Q: What does DFT-PBEsol give for a sheet of GeSc₂Te₄ (remark: without LO-TO splitting)?
A: The highest Γ-point phonon frequency is 248 cm^-1.

Task: estimate the DFT-PBE result for niobyl phosphate [P4/nmm] (under biaxial strain of -1% in the (001) plane) (remark: without LO-TO splitting).
Answer: highest Γ-point phonon frequency 1150 cm^-1

Task: estimate the DFT-PBEsol result for wurtzite indium monoantimonide ((0001) biaxial strain, ε∥ = +2%, ε⊥ = 0) (remark: without LO-TO splitting).
Answer: highest Γ-point phonon frequency 165 cm^-1
In experiments on unstrained InSb (zincblende, F-43m), the highest zone-centre phonon is 179.6 cm⁻¹ (300 K, polarized micro-Raman).

Q: What does DFT-PBEsol give for ordered In₀.₅Al₀.₅N [P3m1] (remark: without LO-TO splitting)?
A: The highest Γ-point phonon frequency is 755 cm^-1.

Task: estimate the DFT-PBEsol result for hafnium(IV) silicate [Cmmm] (keeping the GeSiO₄ lattice) (remark: without LO-TO splitting).
Answer: highest Γ-point phonon frequency 1069 cm^-1
Measurements on unstrained HfSiO4 (I41/amd) find a highest zone-centre phonon of 1018 cm⁻¹ (Raman spectroscopy).

Task: estimate the DFT-PBEsol result for Ir₂TlSn₂ [P3̄m1] (remark: without LO-TO splitting).
Answer: highest Γ-point phonon frequency 184 cm^-1

Q: What does PET-OMAD-S (machine-learned potential) give for niobium monophosphide [P6₃/mmc] (remark: without LO-TO splitting)?
A: The highest Γ-point phonon frequency is 387 cm^-1.
As measured, NbP (non-centrosymmetric body-centred tetragonal (NbAs type), I41md) has a highest zone-centre phonon of 389.2 cm⁻¹ (single crystal, 300 K, polarized micro-Raman).

Task: estimate the DFT-PBE result for a sheet of SnSb₂S₂Te₂ (remark: without LO-TO splitting).
Answer: highest Γ-point phonon frequency 232 cm^-1

Q: What does MACE-MPA-0 (machine-learned potential) give for AlSc₃O₆ [Cm] (remark: without LO-TO splitting)?
A: The highest Γ-point phonon frequency is 674 cm^-1.

Task: estimate the MACE-MPA-0 (machine-learned potential) result for stannite-type copper zinc tin selenide (under 2 GPa pressure) (remark: without LO-TO splitting).
Answer: highest Γ-point phonon frequency 221 cm^-1
Experimentally, Cu2ZnSnSe4 (I-4) at ambient pressure has a highest zone-centre phonon of 236 cm⁻¹ (powder, Raman).

Q: What does GFN1-xTB (tight binding) give for CuPt-ordered GaP₀.₅As₀.₅ [R3m] (remark: without LO-TO splitting)?
A: The highest Γ-point phonon frequency is 303 cm^-1.

Task: estimate the r2SCAN+rVV10 result for Y2CoAl8 [P4/mmm] (remark: without LO-TO splitting).
Answer: highest Γ-point phonon frequency 401 cm^-1